Task: estimate the PBEsol result for PtNiGe₂ [Pmn2₁] (uniaxially strained by +3% along [001]).
Answer: theoretical band gap 0.00 eV

Q: What does PBE give for Ti6AlSiC4 [P-6m2]?
A: The a is 3.078 Å, the lattice parameter c is 18.18 Å, the ρ is 4.348 g cm⁻³, the average nearest-neighbor distance ⟨d_NN⟩ is 2.221 Å, the shortest Ti–neighbor distance in the first coordination shell is 2.077 Å and the distance from Ti to its farthest first-shell neighbor is 2.203 Å.
Experimentally, Ti3Si0.5Al0.5C2 (alloy, P63/mmc) has a density of 4.35 g/cm³ (polycrystal, 298 K).

Task: estimate the SCAN result for MnS (manganous sulfide) [P6₃/mmc] (uniaxially strained by -1.6% along [112̄0]).
Answer: net spin moment 0.00 μ_B/atom

Q: What does PBE+D3(BJ) give for MoSSe [P6₃mc] (+1.6% strain along [11̄00], no Poisson relaxation) (remark: without LO-TO splitting)?
A: The ω_max(Γ) is 434 cm^-1.
In experiments on MoSSe (Janus 2H-type monolayer, P3m1), the highest zone-centre phonon is 441 cm⁻¹ (monolayer, 298 K, Raman).